DFT results

When MoSc<sub>2</sub>GeC in No. 63 is calculated with r2SCAN meta-GGA, the magnetic moment per atom is 0.00 μ_B/atom.
When TiAlCaN<sub>3</sub> in No. 9 is calculated with HSE06 hybrid DFT, the theoretical bandgap is 3.88 eV.
When Pt<sub>7</sub>ScCa<sub>2</sub>P<sub>3</sub> in No. 119 is calculated with r2SCAN meta-GGA, the mass density is 11.87 g cm⁻³, the formation energy with respect to competing phases is -61 meV/atom, the cohesive energy is 5.62 eV/atom and the electronic DOS g(E<sub>F</sub>) is 0.29 per eV per atom.
We ran r2SCAN+rVV10 on chalcopyrite SnCdSb<sub>2</sub> and found that its theoretical bandgap is 0.00 eV.
We ran r2SCAN meta-GGA on β-In<sub>2</sub>S<sub>3</sub> and found that its mass density is 4.50 g cm⁻³, its formation energy with respect to competing phases is -36 meV/atom and its cohesive energy is 3.50 eV/atom. Experiment gives it a density of 4.63 g/cm³ (β, 300 K) and a cohesive energy of 3.45 eV per atom (heats of formation).
When orthorhombic GeTe is calculated with r2SCAN+rVV10, the mass density is 6.22 g cm⁻³ and the cohesive energy is 3.29 eV/atom. Experimentally, GeTe (R3m) has a density of 6.14 g/cm³ and a cohesive energy of 589 kJ/mol (heats of formation).
When PbLa<sub>6</sub>Na in No. 123 is calculated with DFT (PBEsol), the formation energy is -0.08 eV/atom.
We ran strained cells' stresses (r2SCAN+rVV10) on Ga<sub>2</sub>In<sub>2</sub>AuAg<sub>3</sub>Te<sub>8</sub> in No. 3 and found that its longitudinal (P-wave) modulus fed into AMSET is 70 GPa.
We ran HSE06 hybrid DFT on CaCuTiNbO6 in R3 and found that its low-frequency dielectric constant is 42.9.
We ran TASK on TiSrN<sub>2</sub> in No. 129 and found that its theoretical offset of the lowest direct gap above the band gap from the TASK meta-GGA is 0.00 eV.
We ran HSE06 hybrid DFT on B<sub>2</sub>OS<sub>2</sub> in No. 194 and found that its theoretical minimum direct band gap is 5.06 eV.
We ran r2SCAN+U on CrO<sub>2</sub>H in No. 31 and found that its largest site-resolved magnetic moment is 2.41 μB, its magnetization is 0.00 T and its E(lowest non-FM order) − E(FM) is -2.8 meV per magnetic atom.
When AgCu<sub>7</sub> in No. 47 is calculated with r2SCAN meta-GGA, the cell volume per atom is 12.2 Å3/atom.
We ran HSE06 hybrid DFT on BeAsP in Pna21 and found that its cell volume per atom is 17.8 Å3/atom.
We ran r2SCAN+rVV10 on Ga<sub>2</sub>PSe in No. 186 and found that its modulus of elasticity in shear is 28 GPa and its Young's modulus E is 71 GPa.
When ordered Hg<sub>0.25</sub>Zn<sub>0.75</sub>Te in No. 31 is calculated with r2SCAN+rVV10, the magnetic moment per atom is 0.00 μ_B/atom.
When Sc<sub>2</sub>PbTe<sub>3</sub>Se in No. 62 is calculated with r2SCAN meta-GGA, the formation energy is -1.25 eV/atom.
We ran HSE06 hybrid DFT on Sn<sub>2</sub>TiO<sub>4</sub> in No. 135 and found that its theoretical bandgap is 1.99 eV. In experiments on Sn2TiO4 (P42/mbc), the optical gap is 1.5 eV (roughly, the onset of the photovoltage, at an unstated temperature, by surface photovoltage spectroscopy, on a powder).
We ran r2SCAN+rVV10 on MgSbB<sub>2</sub>F<sub>11</sub> in No. 146 and found that its mass density is 3.40 g cm⁻³ and its cohesive energy is 4.88 eV/atom.
When SnCdAg<sub>2</sub>O<sub>4</sub> in No. 12 is calculated with r2SCAN meta-GGA, the magnetic moment per atom is 0.00 μ_B/atom.
We ran r2SCAN meta-GGA on ZnCa<sub>3</sub>O in No. 221 and found that its mass density is 3.02 g cm⁻³, its formation energy with respect to competing phases is 55 meV/atom, its cohesive energy is 3.45 eV/atom and its electronic DOS g(E<sub>F</sub>) is 0.52 per eV per atom.
We ran r2SCAN meta-GGA on Y<sub>2</sub>NaSeS<sub>2</sub> in No. 194 and found that its modulus of elasticity in shear is 35 GPa and its Young's modulus E is 87 GPa.
When TiW6Re3 in R-3m is calculated with r2SCAN meta-GGA, the mean interband contribution to Im ε between 800 and 2500 nm is 79.6, the volume-normalized absorption cross-section of a small spherical particle in water, averaged over λ = 700–1350 nm is 4.0 μm² per μm³ and the volume-normalized absorption cross-section of a small spherical particle in water, averaged over λ = 400–700 nm is 10.3 μm² per μm³.
When GaIrGe in No. 99 is calculated with HSE06, intrinsic part, bands filled at 300 K, the spin-Hall conductivity (SHC) at the HSE06 level is 714 ħ/e S/cm and the HSE06 spin Hall conductivity with spin polarization parallel to the spin current is 6 ħ/e S/cm.